formula, space group, case, functional, net magnetic moment μ [μB/atom], measured
NiAs-type chromium(II) telluride, P63/mmc, -2% equibiaxial strain in (0001), BLYP, 2.0, unstrained CrTe (P63/mmc): saturation moment per atom = 1.25 μB (0 K)
NbVO2F3, P-1, -, DFT-r2SCAN, 0.0, -
In2Ir4GdSi4, I-42m, -, PBE+U, 0.0, -
Re2S2SeTe, P3m1, -, DFT-HSE06, 0.2, -
MnFe2Sn, P4/mmm, on the lattice of MnFe2Al, rVV10, 0.2, "unstrained MnFe2Sn (P63/mmc): saturation moment per atom = 1.468 μB (polycrystal, 10 K)"
W2CuCdO8, P2, -, PBE+U, 0.1, -
Rh3Ru5, Im-3m, fixed Ru5Ni3 cell, DFT-PBEsol, 0.1, -
rutile vanadium(IV) oxide, -, -, r2SCAN+rVV10, 0.3, -
CdMn4P4S, I4/mmm, -, DFT-PBEsol, 1.2, -
cadmium iron oxide, I41/amd, -, DFT-r2SCAN, 0.0, -
SnMnCu2, Cmcm, -1.5% equibiaxial strain in (100), DFT-PBEsol, 0.8, "unstrained SnMnCu2 (L2_1, Fm-3m): saturation moment per atom = 1.03 μB"
Mn6SbCoO12, P1, -, PBE+U, 1.3, -
Ni3Pt3Fe2, P4mm, "+2% strain along [001], no Poisson relaxation", AM05, 1.2, -
Ni3Sb, Fm-3m, fixed Ni3Al cell, DFT-PBE, 0.0, -
NiFe7, Im-3m, -, DFT (LDA), 2.1, -
NiNaKF4, Fmm2, -, DFT-r2SCAN, 0.0, -
NiFe2Co2, I4mm, -, DFT (LDA), 1.7, -
Ni2CoFe, Pmmm, -, DFT-r2SCAN, 1.5, -
VCoSi, P-62m, on the lattice of TiCoSi, DFT-PBEsol, 0.3, -
FeRuBi2O6, C2/m, -, DFT-PBEsol, 0.5, -
Co5LaP3, Cmcm, -, DFT-PBE, 0.0, -
Ru2SnPb3O9, P4/mmm, -, r2SCAN+rVV10, 0.3, -
Ni5Pt4Fe3, Pmmm, uniaxial strain ε = +1.2% along [001], DFT-r2SCAN, 1.3, -
TaTiO4, Cmmm, -, DFT-PBEsol, 0.1, -